Lattice constant a: calculated and measured

### TbAu2Si2 (I4/mmm)
| source | value | notes |
|---|---|---|
| GGA-PBEsol | 4.239 Å | calculated |
| experiment | 4.23 Å | ThCr2Si2 type, X-ray powder diffraction |

### Lu2C3N6 (R32)
| source | value | notes |
|---|---|---|
| r²SCAN | 6.222 Å | calculated |
| HSE | 6.277 Å | calculated |
| experiment | 6.273 Å | 293 K, diffraction |

### CaAuSb (P63/mmc)
| source | value | notes |
|---|---|---|
| GGA-PBEsol | 4.628 Å | calculated |
| experiment | 4.606 Å | diffraction |

### CeIn3 (Pm-3m)
| source | value | notes |
|---|---|---|
| HSE | 4.727 Å | calculated |
| GGA-PBE | 4.716 Å | calculated |
| r²SCAN | 4.697 Å | calculated |
| experiment | 4.689 Å | powder, graphical extrapolation to 293 K, X-ray diffraction |
| experiment | 4.688 Å | powder, 293 K, measured on cooling, X-ray diffraction |

### Ni21Sn2P6 (Fm-3m)
| source | value | notes |
|---|---|---|
| GGA-PBE | 11.1 Å | calculated |
| experiment | 11.112 Å | C6Cr23 type |

### TlAgTe2 (I-4m2)
| source | value | notes |
|---|---|---|
| r²SCAN | 3.579 Å | calculated |
| HSE | 3.525 Å | calculated |
| PBE0 | 3.521 Å | calculated |
| experiment | 3.92 Å | 298 K |

### Li2MnZrF8 (I-4)
| source | value | notes |
|---|---|---|
| PBE+U | 5.104 Å | calculated |
| experiment | 5.052 Å | Li2CaUF8 type, tetragonal |

### U (Im-3m)
| source | value | notes |
|---|---|---|
| r²SCAN | 3.404 Å | calculated |
| experiment | 3.524 Å | γ, bcc, above 776 C |
| experiment | 3.53 Å | γ, bcc |
| experiment | 3.525 Å | γ, bcc, high-temperature phase |
| experiment | 3.534 Å | γ, A2 (bcc), phase stable above 776 C |

### urea (CH4N2O) (P-421m)
| source | value | notes |
|---|---|---|
| HSE06+D3 | 5.514 Å | calculated |
| experiment | 5.578 Å | 293 K, diffraction |
| experiment | 5.565 Å | 12 K, diffraction |

### Li2MgPb (Fm-3m)
| source | value | notes |
|---|---|---|
| GGA-PBE | 6.824 Å | calculated |
| GGA-PBEsol | 6.739 Å | calculated |
| r²SCAN | 6.756 Å | calculated |
| experiment | 6.781 Å | Cu2MnAl type |
| experiment | 6.822 Å | diffraction |

### Kr (Fm-3m)
| source | value | notes |
|---|---|---|
| HSE06+D3 | 6.028 Å | calculated |
| experiment | 5.68 Å | fcc, 82 K |
| experiment | 5.72 Å | fcc |

### YPd3S4 (Pm-3n)
| source | value | notes |
|---|---|---|
| r²SCAN | 6.672 Å | calculated |
| experiment | 6.635 Å | NaPt3O4 type, powder diffraction |
| experiment | 6.642 Å | cubic NaPt3O4 type, 300 K, powder XRD |